| formula | space group | system | method | remark | result | observed |
|---|---|---|---|---|---|---|
| In2Al5P2As5 | Cm | neutral P-on-In antisite (next to 4 As), 42-atom cell, from the pure elements | PBEsol | - | ΔE_f 1.84 eV | - |
| Ga2Rh2Sr | P4/nmm | - | MACE-MPA-0 (machine-learned potential) | - | formation energy from the elements -0.68 eV per atom | - |
| AgSn5Sr2 | I4mm | Ga_Sn (8-fold site), 1 out of 20 | r²SCAN | - | substitution energy 0.07 eV | - |
| Li2Na2P2Sr | R-3m | (11-20) face, film 11.1 angstroms in thickness | SCAN+rVV10 | doubtful: it includes the strain energy of another functional's geometry | surface formation energy 0.82 J/m2 | - |
| SSe3SnTi | Cm | - | r2SCAN+D3(BJ) | - | formation energy from the elements -0.86 eV per atom | - |
| Al6Cu3Ni | P3m1 | - | PBEsol | - | frequency of the lowest Γ-point optical mode (negative values denote imaginary frequencies) 89.62 cm^-1 | - |
| BaInP | Pnma | (100) face, film 15.2 angstroms in thickness | PBEsol | - | DOS near E_F (about ±0.2 eV) 0.433 states/eV per atom | - |
| Ga3RhSr | I4mm | (100) face, film 6.5 angstroms in thickness | HSE06 | - | DOS near E_F (about ±0.2 eV) 0.525 states/eV per atom | - |
| CdS2Se2Zn3 | Pm | - | HISS | - | calculated largest gap near E_F 2.853 eV; calculated electronic gap between occupied and empty levels 2.853 eV | - |
| D023 MgAg3 | I4/mmm | - | PET-MAD-S 1.6 (machine-learned potential) | - | formation energy from the elements -0.13 eV per atom | - |
| paraelectric SbSI | Pnma | P substituting for Sb, 1 in 8 | DD-r2SCANH | - | calculated largest gap near E_F 2.399 eV; calculated electronic gap between occupied and empty levels 2.399 eV | undoped SbSI (Pnma): band gap = 1.9 eV (powder, room-temperature diffuse reflectance) |
| CoHf5Zn4 | P4/mmm | (110) face, film 4.6 angstroms in thickness | LDA | - | workfunction 3.77 eV | - |